r²SCAN predicts that O3 Sb2 (#164) (pressurized to 3 GPa) has a theoretical direct gap Eg,dir of 0.942 eV. As measured, O3 Sb2 (Pccn) has an optical gap of 3.32 eV (taking the transition as direct, at an unstated temperature, by diffuse reflectance, on a powder). r2SCAN+rVV10 predicts that In3B4P7 (Cm) (at 2 GPa) has a theoretical bandgap energy of 0.17 eV. GGA-PBEsol predicts that Al4 Co1 Pt1 Ru2 (#65) has a net spin moment of 0.02 Bohr magnetons per atom. GGA-PBEsol predicts that Nb1 S4 W1 (#187) (in the WReS4 lattice) has a density of electronic states g(E) within roughly 0.2 eV on either side of the Fermi level of 0.408 states/eV per atom. PBEsol+D3 predicts that α-As2Te3 (#12) has a mean atomic volume of 26.4 Å³ per atom. When As2Te3 (C2/m) is measured, the volume is 28.45 Å³/atom (diffraction). MACE-MPA-0 (machine-learned potential) predicts that C1 Nb2 Si1 (#59) has a formation energy of -0.39 eV atom⁻¹. GGA-PBE gives Cd1 Mg1 S3 Zn1 (#156) a lowest optical-branch frequency at the BZ center (negative for an imaginary mode) of 48.93 cm-1, a mean high-frequency relative permittivity of 5.326 and an orientationally averaged refractive index in the long-wavelength limit of 2.308. r²SCAN gives NiCuIn (P3m1) (at 15 GPa) a density of electronic states g(E) within roughly 0.4 eV on either side of the Fermi level of 0.439 states/eV per atom. EAM (force field) predicts that Ta (#229) has a mean atomic volume of 18.0 Å³ per atom. In experiments on it, the volume is 18.06 Å³/atom (diffraction). GGA-PBEsol predicts that Al1 As3 Ga1 In2 P1 (#8) has an a of 13.64 Å, a lattice parameter b of 4.118 Å, a c-axis lattice parameter of 7.122 Å, a crystallographic density Dx of 4.907 g/cm^3, a ⟨dNN⟩ of 2.453 Å and a conventional unit-cell parameter β of 99.89 °. GGA-PBE predicts that Al3 Ir1 (#221) has a density of electronic states g(E) within roughly 0.2 eV on either side of the Fermi level of 0.268 states/eV per atom and a Fermi velocity averaged over the Fermi surface of 9.380 10⁵ m/s. WC gives O8 Si3 Sn1 (#12) a mean atomic volume of 9.0 Å³ per atom. GGA-PBEsol predicts that Fe4 N1 (#221) (uniaxial strain ∥ [001]: -0.5%) (remark: doubtful) has a mean atomic volume of 10.1 Å³ per atom. Experiment gives unstrained Fe4 N1 (P-43m) a volume of 10.89 Å³/atom (diffraction). SCAN predicts that HfSnO4 (P-4m2) has a theoretical direct gap Eg,dir of 2.749 eV. WC predicts that Ni2AgSn (Fm-3m) (-1.5% uniaxial strain along [111]) has a density of electronic states g(E) within roughly 0.2 eV on either side of the Fermi level of 0.544 states/eV per atom and a Fermi velocity averaged over the Fermi surface of 6.371 10⁵ m/s. PET-OMat-S (machine-learned potential) predicts that Cu3Au-type Ag3Au has a longitudinal wave velocity of the polycrystalline aggregate of 3.246 km/s, an aggregate shear-wave velocity VS of 1.390 km/s and a Debye temperature from elastic wave velocities of 179.1 K. HSE gives CuAu-ordered GaAlN2 a theoretical bandgap energy of 3.94 eV. revPBE predicts that fcc Ni has a bulk modulus B of 182 GPa. Experimentally, it has a bulk modulus of 186 GPa (fcc). B3LYP predicts that O3 Pb1 Ti1 (#221) (in the PbHfO3 lattice) has a theoretical bandgap energy of 3.16 eV. PET-OMat-S (machine-learned potential) gives Ge1 Pd3 Sn1 Zn3 (#6) (biaxially strained by +2.4% in the (001) plane) a strain energy per atom of 4.356 meV per atom and a ⟨σ∥⟩ (tension positive) of 1.992 GPa. SevenNet-l3i5 (machine-learned potential) gives C2 Si1 Sn1 (#156) a Hill shear modulus of 96.41 GPa, a Young's modulus (Voigt–Reuss–Hill average) of 244.7 GPa, an elastic stiffness constant C11 of 307.6 GPa, an elastic stiffness constant C12 of 126.2 GPa, an elastic stiffness constant C13 of 86.02 GPa and an elastic stiffness constant C33 of 381.2 GPa. GGA-PBEsol gives Ag1 Se2 Tl1 (#166) a mean atomic volume of 22.6 Å³ per atom. In experiments on Ag1 Se2 Tl1 (P-31m), the volume is 28.01 Å³/atom (diffraction). SevenNet-0 (machine-learned potential) predicts that Cr1 Mo1 N4 W2 (#164) has an elastic stiffness constant C44 of 25.87 GPa, a ν (Hill average) of 0.416, a longitudinal wave velocity of the polycrystalline aggregate of 6.311 km/s, an aggregate shear-wave velocity VS of 2.394 km/s and a Debye temperature from elastic wave velocities of 376.3 K. PBE+D3(BJ) gives O2 Sn1 Zn1 (#129) an a of 3.879 Å, a c-axis lattice parameter of 7.888 Å, a crystallographic density Dx of 6.046 g/cm^3 and a ⟨dNN⟩ of 2.074 Å.